Within mBEEF, Zr₂WSi₂ (P4/mbm, no. 127) is found to have an energy of formation of -0.71 eV/atom.

When Ge0.25Si0.75 (diamond-type random alloy, Fd-3m) is measured, the highest zone-centre phonon is 502 cm⁻¹ (film, 300 K, Raman scattering). ordered Ge₀.₂₅Si₀.₇₅ (P2/m, no. 10) (-0.5% biaxial strain parallel to (010)) was studied in Tersoff (force field) (remark: without LO-TO splitting), where its top optical phonon equals 535 cm-1.

Ga2AlP2As (Cm) (-0.8% uniaxial strain along [100]) was studied in GFN1-xTB (tight binding), where its volume equals 22.3 Å³/atom.

Within PET-OMat-S (machine-learned potential), Pt₂NiCuAl₂ (R3m, no. 160) (remark: without LO-TO splitting) is found to have a top optical phonon of 313 cm-1.

Sc3Cu2Zn (P4/mmm) (+0.5% uniaxial strain along [110]) was studied in HSE (remark: without LO-TO splitting), where its top optical phonon equals 237 cm-1.

Zr₃MoPd₂Si₃ (Amm2, no. 38) was studied in r²SCAN, where its density of states within about 0.2 eV of the Fermi level equals 0.460 states/eV per atom.

In the lab, NbN (P63/mmc) shows a volume of 10.55 Å³/atom (diffraction). Within GGA-PBEsol, delta′-NbN is found to have a volume of 10.4 Å³/atom.

Within rSCAN, LiTiRhPb (F-43m) is found to have an energy of formation of -0.49 eV/atom.

Within r²SCAN+rVV10, Pb₂CdO₂ICl (Cm, no. 8) is found to have a mean distance from Cl to its 2 nearest neighbours of 2.714 Å and a mean distance from I to its 2 nearest neighbours of 3.089 Å.

HfMoB2 (Amm2) was studied in OFR2, where its computed band gap equals 0.00 eV.

Within mTASK, Na₆O₂S (P3̄1m, no. 162) is found to have a computed band gap of 4.04 eV.

Experimentally, unstrained SiO2 (phase not stated) has a static permittivity of 3.9. SiO₂ (I4̄2d, no. 122) (+3% strain applied along the [110] axis) was studied in GGA-PBEsol, where its static permittivity equals 3.9.

Within optB86b-vdW, MgIrZn (Imma) is found to have an energy of formation of -0.33 eV/atom.

TiTaMg2 (P4/mmm) was studied in GGA-PBEsol, where its energy of formation equals 0.31 eV/atom.

MgYZn2Al (I-4m2) (on the lattice of MgYZn2In) was studied in HSE (remark: without LO-TO splitting), where its top optical phonon equals 265 cm-1.

Within DD-RSH-CAM, CuInGeS4 (I-4) is found to have a computed smallest direct gap of 2.896 eV.

ordered La₃AsSe₁.₅S₀.₅ (C2, no. 5) (constrained to the La₆P₂Se₃S lattice) was studied in HSEsol, where its density of states within about 0.4 eV of the Fermi level equals 0.363 states/eV per atom.

Within r²SCAN+rVV10, Sc₂RhPd (P4/mmm, no. 123) is found to have a density of states within about 0.2 eV of the Fermi level of 0.489 states/eV per atom and a mean Fermi velocity of 5.644 10⁵ m/s.

Within r²SCAN+D4, KBrF₆ (R3̄, no. 148) (constrained to the KClF₆ lattice) is found to have a computed smallest direct gap of 4.199 eV.

Nb₂Ni (I4/mcm, no. 140) was studied in AM05, where its density of states within about 0.2 eV of the Fermi level equals 1.180 states/eV per atom.

Within r²SCAN, Ni₂PtMn (P4/mmm, no. 123) is found to have a lowest optical phonon at the zone centre (negative if imaginary) of 159.3 cm⁻¹.

Within rev-vdW-DF2, Sr4As2HBr (R-3m) is found to have a computed band gap of 1.41 eV.

ordered In₀.₈Ga₀.₂As₀.₈Sb₀.₂ (I4̄m2, no. 119) (+1.5% biaxial strain parallel to (001)) was studied in PET-OMAD-S (machine-learned potential) (remark: without LO-TO splitting), where its top optical phonon equals 225 cm-1.

InPS3 (C2/m) was studied in HSE06+D3(BJ), where its computed smallest direct gap equals 1.774 eV and its hole mass (harmonic mean over directions) equals 0.547 m_e.